DFT results

TiP (P-6m2) by GGA-PBEsol => atomic volume 15.3 Å^3/atom
trigonal GaY₃As₄ (P3m1, #156), at 8 GPa by GGA-PBEsol => calculated bandgap 0.20 eV
hexagonal VMo₂TiS₈ (P6̄m2, #187) by LDA => density of states N(E) averaged over approximately E_F ± 0.4 eV 0.331 states/eV per atom, spin polarization P close to the Fermi level -2.42 %, largest local spin magnetic moment μ_spin 0.277 μB
rhombohedral Al₂Cu₃Co₂ (R3m, #160), (0001) plane strained biaxially by -1% by GGA-PBEsol => density of states N(E) averaged over approximately E_F ± 0.2 eV 0.746 states/eV per atom, spin polarization P close to the Fermi level -48.96 %, largest local spin magnetic moment μ_spin 1.620 μB, energy difference ΔE with respect to the unstrained lattice 2.504 meV per atom, average in-plane normal stress (+ tensile, − compressive) -3.350 GPa
monoclinic silicon (C2/m, #12), at 10 GPa by LAK => atomic volume 14.1 Å^3/atom [lab value: Si (Fd-3m) at ambient pressure: volume = 20.02 Å³/atom (298 K, diffraction)]
hexagonal ordered Ge₁.₅Si₁.₅N₄ (P6̄, #174) by GGA-PBEsol (remark: doubtful) => hole effective mass (harmonic mean over directions) 4.249 m0
monoclinic NaBaSi₄ (P2/m, #10) by GGA-PBEsol => avg. NN distance at the Na site (18 neighbors) 3.625 Å
monoclinic AlGa₂ScO₆ (Cm, #8) by LDA => formation enthalpy -2.89 eV/atom
rhombohedral Co₃RuSi₄ (R3, #146), uniaxial [11̄00] strain of +1%, laterally clamped by revPBE => density of states N(E) averaged over approximately E_F ± 0.2 eV 0.572 states/eV per atom, spin polarization P close to the Fermi level -48.64 %, largest local spin magnetic moment μ_spin 0.282 μB
rhombohedral TiW₃ (R3̄m, #166) by MACE-MPA-0 (machine-learned potential) => formation enthalpy -0.07 eV/atom
rhombohedral AuNaC₂N₂ (R3̄, #148), at 5 GPa by HSE => calculated min. direct gap 1.274 eV
trigonal Al₂GaSb₃ (P3m1, #156) by r²SCAN => atomic volume 29.3 Å^3/atom
orthorhombic ordered BaZr₀.₅Ti₀.₅O₃ (Amm2, #38), [010]–[100] shear strain: +2.25% by LDA => mean NN distance 2.109 Å, minimum first-shell coordination distance d_min of O 1.849 Å, longest O–neighbour distance in the first coordination sphere 2.102 Å
tetragonal AlNiCoTa (P4mm, #99) by GGA-PBE (remark: without LO-TO splitting) => ω_max(Γ) 325 cm⁻¹
monoclinic GeSi₃C₃Sn (Cm, #8) by GGA-PBE => atomic volume 14.5 Å^3/atom
B6AlP7 (R3m) by revPBE+D3(BJ) => formation enthalpy -0.39 eV/atom
GeSb2S4, sheet, +2.4% uniaxial strain in its plane, at right angles to a shortest lattice vector by r2SCAN+rVV10 (remark: doubtful) => IP 5.19 eV
tetragonal BiInPt₆ (P4/mmm, #123), +1.5% strain applied along the [001] axis by GGA-PBE => density of states N(E) averaged over approximately E_F ± 0.2 eV 0.427 states/eV per atom, energy difference ΔE with respect to the unstrained lattice 1.083 meV per atom, uniaxial stress σ (positive in tension) 1.507 GPa
trigonal Sb₅GaN₄As₂ (P31m, #157) by GGA-PBEsol => ρ_calc 6.165 g cm⁻³, mean NN distance 2.184 Å, cell parameter a 5.843 Å, c-axis lattice parameter 8.057 Å, first-shell ⟨d⟩ at the Sb site 2.399 Å
HfMnPb2Si2 (C2/m), on the lattice of NbMnPb2Si2 by GGA-PBEsol => net magnetic moment μ 0.53 Bohr magnetons per atom
trigonal Nb₂TaN₃ (P3̄m1, #164) by LAK => density of states N(E) averaged over approximately E_F ± 0.2 eV 0.410 states/eV per atom
monoclinic ordered Hf₀.₂₅Ti₀.₇₅Si₀.₇₅Ge₀.₂₅ (Pm, #6), (010) plane strained biaxially by -1.6% by GGA-PBEsol => longest Hf–neighbour distance in the first coordination sphere 2.860 Å, lattice strain perpendicular to the (010) planes 1.234 %
trigonal NbSiC₂ (P3m1, #156), (0001) plane strained biaxially by +1.6% by PET-OMat-S (machine-learned potential) => atomic volume 12.7 Å^3/atom
rhombohedral copper chromium disulfide (R3m, #160), (0001) plane strained biaxially by +2% by PBEsol+U => net magnetic moment μ 0.75 Bohr magnetons per atom
monoclinic InCu₂ScO₄ (C2/m, #12) by rSCAN (remark: doubtful: it includes the strain energy of another functional's geometry) => formation enthalpy -1.94 eV/atom
trigonal ZrHf₂Se₃Te₃ (P3m1, #156), (0001) plane strained biaxially by +1%, remaining dimensions unchanged by r2SCAN+rVV10 => density of states N(E) averaged over approximately E_F ± 0.2 eV 0.125 states/eV per atom
delta-molybdenum mononitride (P6₃mc, #186) by PBE+D3(BJ) => atomic volume 9.9 Å^3/atom [lab value: volume = 10.01 Å³/atom (diffraction)]
lanthanum dititanate pyrochlore, (001) plane strained biaxially by +3%, remaining dimensions unchanged by GGA-PBE => hole effective mass (harmonic mean over directions) 0.673 m0, energy difference ΔE with respect to the unstrained lattice 26.44 meV per atom, average in-plane normal stress (+ tensile, − compressive) 10.45 GPa
PbZnI4 (P3m1), on the lattice of PbCdI4 by PBE0@PBE => calculated min. direct gap 3.175 eV
monoclinic ordered Sn₀.₃Ge₀.₄Si₀.₃ (Cm, #8), (001) plane strained biaxially by -3%, remaining dimensions unchanged by GGA-PBEsol => calculated bandgap 0.00 eV
trigonal Nb₄TaZrN₆ (P3m1, #156) by PET-OMat-S (machine-learned potential) => atomic volume 11.2 Å^3/atom
trigonal Sn₂CuAu (P3̄m1, #164), -3.6% strain applied along the [0001] axis by GGA-PBEsol (remark: doubtful) => energy difference ΔE with respect to the unstrained lattice 13.72 meV per atom